Calculated properties

Calculations on CuPt-ordered InP<sub>0.5</sub>As<sub>0.5</sub> with GGA-PBEsol (remark: without LO-TO splitting) yield a maximum zone-center phonon frequency (no LO-TO splitting) of 300 cm⁻¹.
With GGA-PBE, we obtain for AgVO<sub>3</sub> (silver metavanadate) (C2/c) a cell volume per atom of 16.1 Å^3/atom. In experiments on it, the volume is 14.08 Å³/atom (diffraction).
Calculations on HT-clinoenstatite magnesium metasilicate (+1% [100] uniaxial strain, lateral dimensions fixed) with PET-OMAD-S (machine-learned potential) yield a strain energy of 0.639 meV atom⁻¹ and a uniaxial stress (+ tensile, − compressive) of 1.851 GPa.
With GGA-PBEsol, we obtain for Ni<sub>2</sub>IrGeSi<sub>2</sub> (Pmm2) (P = 4 GPa) a unit-cell edge length a of 2.944 Å, a b of 3.449 Å, a c-axis length of 14.54 Å, a mass density of 9.862 g/cc, a mean nearest-neighbor separation of 2.322 Å and an Ir-site bond length averaged over the 10 nearest neighbours of 2.611 Å.
With GGA-PBE, we obtain for Fe<sub>4</sub>ZrSb<sub>2</sub> (P4<sub>2</sub>/mnm) a unit-cell edge length a of 7.247 Å and a c-axis length of 4.268 Å.
Calculations on SnPdCe (F-43m) with r2SCAN meta-GGA (remark: doubtful: the gap is so narrow that the bands may be inverted) yield a harmonic mean of the directional hole effective masses of 0.927 mₑ.
Calculations on a nanosheet of ordered Hf<sub>0.5</sub>Zr<sub>0.5</sub>S<sub>2</sub> (uniaxial Δa/a<sub>0</sub> = +2.4%, with a the shortest lattice vector) with GGA-PBEsol yield an EA of 5.28 eV.
With PET-OMAD-S (machine-learned potential), we obtain for TiHfCN (R3m) (+3% uniaxial strain along [0001], other dimensions held) a strain energy of 12.60 meV atom⁻¹ and a uniaxial stress (+ tensile, − compressive) of 12.40 GPa.
With revPBE, we obtain for HgSnN2 (R3m) (-2.4% uniaxial strain along [11-20]) a DOS near E<sub>F</sub> (about ±0.2 eV) of 0.236 states/eV per atom, an average v<sub>F</sub> of 1.788 10⁵ m/s, a strain energy of 1.907 meV atom⁻¹ and a uniaxial stress (+ tensile, − compressive) of -1.570 GPa.
With GGA-PBEsol, we obtain for NdFeNi4 (P-6m2) (uniaxial strain ∥ [0001]: -2.4%) a cell volume per atom of 13.4 Å^3/atom.
Calculations on TaSiC2 (P3m1) with GGA-PBEsol yield a lowest Γ-point phonon frequency excluding acoustic modes (imaginary reported as negative) of 139.0 cm⁻¹.
Calculations on Zr3N2O3 (Cmcm) (-1.2% biaxial strain in the (001) plane) with GGA-PBE yield a unit-cell edge length a of 4.014 Å, a b of 10.56 Å, a c-axis length of 10.79 Å, a mass density of 5.075 g/cc, a mean nearest-neighbor separation of 2.094 Å and a d<sub>min</sub>(O–first shell) of 2.074 Å.
With MACE-MPA-0 (machine-learned potential), we obtain for wurtzite GaAs (P63mc) a Voigt–Reuss–Hill shear modulus of 31.76 GPa, an aggregate Young's modulus Y (VRH) of 82.07 GPa, a single-crystal elastic constant C11 of 110.8 GPa, a single-crystal elastic constant C12 of 50.30 GPa, a single-crystal elastic constant C13 of 32.57 GPa and a single-crystal elastic constant C33 of 140.7 GPa. Experimentally, GaAs (F-43m) has a Young's modulus of 116 GPa. Experimentally, GaAs (zincblende, F-43m) has a shear modulus of 48.8 GPa (isotropic polycrystal average).
Calculations on SnMn<sub>2</sub>NiO<sub>6</sub> (R3) with MACE-MPA-0 (machine-learned potential) (remark: not the ground state) yield a Voigt–Reuss–Hill shear modulus of 70.03 GPa, an aggregate Young's modulus Y (VRH) of 185.3 GPa, a single-crystal elastic constant C11 of 288.3 GPa, a single-crystal elastic constant C12 of 153.4 GPa, a single-crystal elastic constant C13 of 116.9 GPa and a single-crystal elastic constant C33 of 239.1 GPa.
With GFN1-xTB (tight binding), we obtain for AlGa<sub>5</sub>PAs<sub>5</sub> (P3m1) (+1.5% [1-100] uniaxial strain, lateral dimensions fixed) a strain energy of 1.571 meV atom⁻¹ and a uniaxial stress (+ tensile, − compressive) of 1.459 GPa.
With GGA-PBE, we obtain for Fe<sub>4</sub>MnSiP<sub>2</sub> (I4/mcm) a cell volume per atom of 11.3 Å^3/atom.
Calculations on hexagonal germania with DFT-LDA yield a total energy with respect to the P3221 structure of 0.00 meV atom⁻¹.
Calculations on Mg<sub>7</sub>CaGe<sub>4</sub> (P-43m) with GGA-PBE yield a lowest Γ-point phonon frequency excluding acoustic modes (imaginary reported as negative) of 105.0 cm⁻¹.
With Tersoff (force field), we obtain for GeSi<sub>5</sub> (Cm) a cell volume per atom of 22.4 Å^3/atom.
Calculations on wurtzite indium nitride (P6<sub>3</sub>mc) (+1.5% strain applied along the [1-100] axis) with r2SCAN meta-GGA yield a unit-cell edge length a of 3.586 Å, a c-axis length of 5.706 Å, a mass density of 6.802 g/cc, a mean nearest-neighbor separation of 2.167 Å, a d<sub>min</sub>(N–first shell) of 2.167 Å and a longest N–X distance (X = first-shell neighbor) of 2.176 Å. When InN (hexagonal, P63mc) is measured, a = 3.548 Å (unstrained). When unstrained InN (wurtzite, P63mc) is measured, the density is 6810 kg/m³ (300 K).
With PBE+SOC, we obtain for rock-salt lithium fluoride a theoretical minimum direct energy gap of 9.382 eV. In experiments on it, the band gap is 13.6 eV (direct, at zone centre).
With GGA-PBEsol, we obtain for Ni<sub>4</sub>Pd<sub>2</sub>PtFe (P4mm) a DOS near E<sub>F</sub> (about ±0.2 eV) of 1.255 states/eV per atom, a DOS spin polarization near E<sub>F</sub> of -52.03 % and a maximum site-projected spin moment of 2.956 μB.
Calculations on delafossite copper indium oxide (R-3m) (biaxially strained by -3% in the (0001) plane, cell otherwise fixed) with PET-OMat-S (machine-learned potential) yield a strain energy of 19.78 meV atom⁻¹ and a mean in-plane stress σ<sub>∥</sub> (positive = tensile) of -7.906 GPa.
With GGA-PBE, we obtain for CdCaPCl (Pmm2) a cell volume per atom of 24.3 Å^3/atom.